When TiSnNbS6 [P3m1] (-1% uniaxial strain along [11-20]) is calculated with PBE+D3(BJ), the volume is 19.5 Å³/atom. We ran PBE on Zr3TaFe8 [R3m] and found that its lattice constant a is 4.926 Å and its lattice constant c is 24.18 Å. When zinc-blende SiC is calculated with PBEsol, the theoretical smallest direct gap is 4.444 eV. Measurements on it find a smallest direct gap of 6.0 eV (cubic, 300 K). We ran PET-OMAD-S (machine-learned potential) on TiWAl6 [P4/mmm] (-0.8% biaxial strain in the (001) plane) and found that its volume is 14.9 Å³/atom. We ran r2SCAN on Ge2C3 [R-3m] and found that its density of states within about 0.2 eV of the Fermi level is 0.151 states/eV per atom. We ran PBE on YMn4Ni [Cmcm] and found that its lattice constant a is 4.046 Å, its lattice constant b is 14.93 Å and its lattice constant c is 6.336 Å. We ran r2SCAN on BiSbS3 [C2] and found that its hole mass (harmonic mean over directions) is 1.029 m_e. We ran r2SCAN on GaAl3O6 [R-3] (R-3 order with 12% unlike pairs) and found that its theoretical band gap is 5.69 eV. When GaAl3O6 (alloy, R-3c) is measured, the band gap is 7.88 eV (film, XPS energy-loss onset). We ran AM05 on L21 TiFe2Sn (-1.6% biaxial strain in the (001) plane) and found that its density of states within about 0.2 eV of the Fermi level is 0.267 states/eV per atom and its mean Fermi velocity is 1.607 10⁵ m/s. We ran PBEsol on Cd6S2Se3Te [P31m] and found that its hole mass (harmonic mean over directions) is 0.220 m_e, its shear modulus (Hill average) is 15.33 GPa, its Young's modulus (Hill average) is 41.96 GPa, its elastic constant C11 is 74.46 GPa and its elastic constant C12 is 45.10 GPa. We ran PBE on MoAlN [P4/nmm] and found that its density is 6.111 g/cm³, its mean distance to the nearest neighbour is 2.317 Å, its lattice constant a is 2.831 Å, its lattice constant c is 9.286 Å and its mean distance from the Mo site to its 5 nearest neighbours is 2.147 Å. We ran r2SCAN on InFeNAs [P3m1] and found that its lowest optical phonon at the zone centre (negative if imaginary) is 27.78 cm⁻¹.